First-principles data

| Formula | Symmetry | System | Method | Remark | Highest-frequency Γ mode without LO–TO splitting [cm-1] | experiment |
|---|---|---|---|---|---|---|
| intermetallic PdCd | Pm-3m, No. 221 | cell parameters taken from PdIn | PBEsol | without LO-TO splitting | 157 | - |
| sodium thallium indium bromide Na2TlInBr4 | P2/m, No. 10 | -1.5% uniaxial strain parallel to [100] | HSE06 | without LO-TO splitting | 145 | - |
| CNSi2Zr4 | P-3m1, No. 164 | - | PBEsol | without LO-TO splitting | 575 | - |
| calcium zirconium tin nitride Ca2ZrSnN4 | P2/m, No. 10 | at 2 GPa | HSE12s | without LO-TO splitting | 659 | - |
| HfZn2Si | P4/mmm | - | PBEsol | without LO-TO splitting | 309 | - |
| scandium chromium nitride Sc2CrN3 | I4/mmm, No. 139 | cell parameters taken from Sc2TiN3 | SevenNet-l3i5 (machine-learned potential) | without LO-TO splitting | 586 | - |
| intermetallic AgAuSn2 | P4/mmm, No. 123 | - | r2SCAN | without LO-TO splitting | 104 | - |
| tantalum zirconium titanium nitride TaZr2TiN4 | Pmm2, No. 25 | - | PBEsol | without LO-TO splitting | 680 | - |
| cadmium gadolinium platinum germanide CdGdPtGe2 | I-4m2, No. 119 | - | PBEsol | without LO-TO splitting | 280 | - |
| La2MgO6Si | C2/m, No. 12 | - | PBEsol | without LO-TO splitting | 756 | - |
| AgCdCuSe4Si | I-4, No. 82 | +1.2% uniaxial strain parallel to [110] | HSE06 | without LO-TO splitting | 412 | - |
| Ge3MoSiW | Cm, No. 8 | +0.5% uniaxial strain parallel to [100] | MACE-MPA-0 (machine-learned potential) | without LO-TO splitting | 308 | - |
| SiGe | Amm2 | +4.5% shear strain between [100] and [001] | HSE06 | without LO-TO splitting | 494 | Si0.5Ge0.5 (diamond-type random alloy, Fd-3m): highest zone-centre phonon 490 cm⁻¹ (film, 300 K, Raman scattering) |
| AgFeO2 | I-42d | - | PBEsol | without LO-TO splitting | 622 | AgFeO2 (3R delafossite, R-3m): highest zone-centre phonon 645 cm⁻¹ (single crystal, 300 K, Raman spectroscopy) |
| scandium gallium nitride ScGaN2 | R3m, No. 160 | cell parameters taken from ScAlN2 | r2SCAN | without LO-TO splitting | 739 | - |
| GaInPSb | P4/nmm, No. 129 | - | PBEsol | without LO-TO splitting | 208 | - |
| ZrMoN | P4/nmm | - | HSE06 | without LO-TO splitting | 573 | - |
| rhombohedral LiNbO3 | R3c, No. 161 | (11-20)-plane biaxial strain: +1% | r2SCAN | without LO-TO splitting | 884 | unstrained LiNbO3 (R-3): highest zone-centre phonon 738 cm⁻¹ (powder, Raman scattering) |
| intermetallic SrCa3Ag | Pm-3m, No. 221 | - | BEEF-vdW | without LO-TO splitting | 194 | - |
| CdMg3STe3 | R3m, No. 160 | cell parameters taken from Mg3ZnSTe3 | r2SCAN | without LO-TO splitting | 330 | - |
| iron cobalt germanide Fe2Co3Ge | P-3m1, No. 164 | - | HSE06 | without LO-TO splitting | 267 | - |
| magnesium indium gallium sulfide MgInGa4S8 | F-43m, No. 216 | -3% uniaxial strain parallel to [111] | CHGNet 0.3.0 (machine-learned potential) | without LO-TO splitting | 319 | - |
| lithium cadmium aluminum oxide LiCd2AlO4 | I-42m, No. 121 | cell parameters taken from LiZn2AlO4 | PBEsol | without LO-TO splitting | 811 | - |
| intermetallic Ni2Cu2Al | I4/mmm, No. 139 | - | EAM (force field) | without LO-TO splitting | 281 | - |
| In3AuBi4 | I-42m | - | PET-OMAD-S (machine-learned potential) | without LO-TO splitting | 137 | - |
| ruthenium silicide Ru2Si | Fm-3m, No. 225 | at 4 GPa | HSE06 | without LO-TO splitting | 414 | - |
| NiAs-type ScTe | P6_3/mmc, No. 194 | - | r2SCAN | without LO-TO splitting | 211 | - |
| vanadium titanium tin carbide VTiSn2C4 | P3m1, No. 156 | cell parameters taken from HfTiSn2C4 | PET-OMat-S (machine-learned potential) | without LO-TO splitting | 597 | - |
| intermetallic V6RhPd | Pm-3, No. 200 | - | SevenNet-0 (machine-learned potential) | without LO-TO splitting | 202 | - |
| alpha-O5V2 | - | +4.5% strain along [010], no Poisson relaxation | HSE06 | doubtful: it relaxed to a cell whose proportions differ from the given one's by over 8%; without LO-TO splitting | 1133 | unstrained O5V2 (Pmmn): highest zone-centre phonon 992 cm⁻¹ (Raman spectroscopy) |
| intermetallic AuPd4 | I4/mmm, No. 139 | - | PBEsol | without LO-TO splitting | 201 | - |
| strontium calcium gold antimonide SrCaAuSb | F-43m, No. 216 | +0.75% uniaxial strain parallel to [100] | HSE06 | without LO-TO splitting | 150 | - |